formula	symmetry	method	remark	result	observed
Tl3TbAs2O6	P-3m1	HSE06	4f levels left out	computed least direct gap 3.52 eV; computed band gap with spin-orbit coupling 3.23 eV; computed least direct gap with spin-orbit coupling 3.34 eV	-
RhLaTeO$_6$	P-31c, No. 163	GW (G0W0@r²SCAN)	-	computed least direct gap 4.08 eV; quasiparticle weight at valence top 0.74; quasiparticle weight at conduction bottom 0.80; computed band gap with spin-orbit coupling 3.94 eV; computed least direct gap with spin-orbit coupling 4.04 eV	-
C$_{24}$H$_{32}$Cl$_2$N$_8$O$_2$Pt	P-1, No. 2	HSE06	-	computed least direct gap 3.58 eV; computed band gap with spin-orbit coupling 3.40 eV; computed least direct gap with spin-orbit coupling 3.46 eV	-
AcI$_3$	P6$_3$/m, No. 176	r²SCAN+rVV10	-	computed least direct gap 3.26 eV; computed band gap with spin-orbit coupling 2.89 eV	-
Rh$_2$NiSe$_4$	C2/m, No. 12	HSE06	-	computed least direct gap 0.70 eV	-
GaIn$_2$BiS$_6$	C2/c, No. 15	HSE06	-	computed least direct gap 2.31 eV; computed band gap with spin-orbit coupling 1.89 eV; computed least direct gap with spin-orbit coupling 2.00 eV	-
YOF	Pnma, No. 62	HSE06	-	computed least direct gap 7.25 eV; computed band gap with spin-orbit coupling 7.20 eV	YOF (R-3m): band gap 7.2 eV (powder)
C$_{13}$H$_{12}$Cl$_2$O$_5$	P2$_1$, No. 4	HSE06	-	computed least direct gap 3.83 eV; computed band gap with spin-orbit coupling 3.83 eV	-